Calculated properties

At the DFT (r2SCAN) level, TiHfAg₂O₅ in P1̄ shows a computed least direct gap of 2.11 eV. According to hybrid DFT (HSE06), B₃PS₂ in R3m has a computed least direct gap of 3.59 eV. According to hybrid DFT (HSE06), CuLiPO₄ in Pnma has a computed least direct gap of 3.38 eV, a density of 3.89 g/cm³ and an energy above competing phases of 23 meV/atom. At the hybrid DFT (HSE06) level, silicon(IV) oxide (SiO₂) in I4̄3m shows a computed least direct gap of 7.78 eV. When SiO2 (P42/mnm) is measured, the optical gap is 8.75 eV (single crystal, 290 K, optical absorption threshold).